First-principles data

* BeCuSn2As4 (space group I-42m): HSE formation energy -0.10 eV/atom
* MgHg3S4 (space group P-43m): rSCAN formation energy -0.56 eV/atom
* MgCdZn2S4 (space group I-4): rev-vdW-DF2 formation energy -1.01 eV/atom
* HfTiMnPt (space group P4mm): RPA@r2SCAN formation energy -0.63 eV/atom
* Y3Au3Ag3AlGa2 (space group Imm2): TM (remark: doubtful: it includes the strain energy of another functional's geometry) formation energy -0.48 eV/atom
* Pt2Al3 (space group I4/mmm): RPA@PBEsol (remark: doubtful: it includes the strain energy of another functional's geometry) formation energy -0.84 eV/atom [expt.: Pt2Al3 (P-3m1): formation enthalpy -475 kJ/mol, or -0.9846 eV/atom (quoted from the de Boer and Pretorius compilations)]
* Zn3STe2 (space group Cc): r2SCAN+D4 (remark: doubtful: it includes the strain energy of another functional's geometry) formation energy -0.68 eV/atom
* PdPtTe2 (space group Pmmm): MS-PBEl formation energy -0.31 eV/atom
* YInGaAlP4 (space group Pm): LDA formation energy -0.51 eV/atom
* IrPtCu (space group P4/nmm): MACE-MPA-0 (machine-learned potential) formation energy -0.04 eV/atom
* Cs2PdH2 (space group I4/mmm): RPA@r2SCAN formation energy -0.29 eV/atom
* HfZrW2Ge2 (space group I4mm): r²SCAN formation energy -0.47 eV/atom